Compound  Symmetry  System  Theory  V/N [A^3/atom]  measured
Ga3AsN2  I-4m2  -  PET-OMat-S (machine-learned potential)  15.1  -
beta-Si3N4  -  under biaxial strain of +1.5% in the (0001) plane  PBEsol  10.7  unstrained Si3N4 (P63/m): volume 10.42 Å³/atom (diffraction)
Sn2ZrSe6  R-3  -  LDA  24.7  -
Bi2In2S  R-3m, #166  -  HSE06  27.5  -
AgIn3Sb2Te2  P-4m2, #115  under biaxial strain of +2% in the (001) plane  BLYP  39.2  -
MoZnSb  I4mm  -  LDA  16.4  -
Y2ScAlN4  Pmmm, #47  -  PET-MAD-S 1.6 (machine-learned potential)  12.6  -
AuInS2  P-4m2, #115  -  PET-OMAD-S (machine-learned potential)  23.7  -
HfZr5N6  P-6m2  -  r²SCAN-L  12.0  -
scheelite-type LuVO4  -  under biaxial strain of +1.2% in the (110) plane  SevenNet-0 (machine-learned potential)  11.7  unstrained LuVO4 (I41/amd): volume 12.80 Å³/atom (298 K, diffraction)
BaHfN2  P4/nmm, #129  -  r²SCAN  17.8  -
fcc Ca  Fm-3m, #225  -  MACE-MPA-0 (machine-learned potential)  42.6  volume 43.34 Å³/atom (diffraction)
Hf2SnPbO8  C2, #5  -  rev-vdW-DF2  11.7  -
BaRh2GaAs  I4mm  -  PBEsol  20.4  -
BaIn2TeSe3  C2, #5  -  MACE-MPA-0 (machine-learned potential)  34.8  -
KTlH2I4  I422, #97  -  PBEsol  32.4  -
CoCN2  P63/mmc, #194  -  WC  8.6  -
ZrHfN2  Pmma, #51  -  PBEsol  11.6  -
Zn5AgSi  P4/mmm, #123  -  PBEsol  15.4  -
OsSi4Sb4  P1, #1  -  vdW-DF2  25.8  -
MgLaAu2Zn2  P-3m1, #164  -  SevenNet-0 (machine-learned potential)  20.8  -
BaCN2  R-3m, #166  -  PET-OMat-S (machine-learned potential)  21.1  -
Y2VSbO8  I-4m2, #119  -  r²SCAN  14.0  -
TiNbNi8Ga2  P-1, #2  -  BEEF-vdW  12.5  -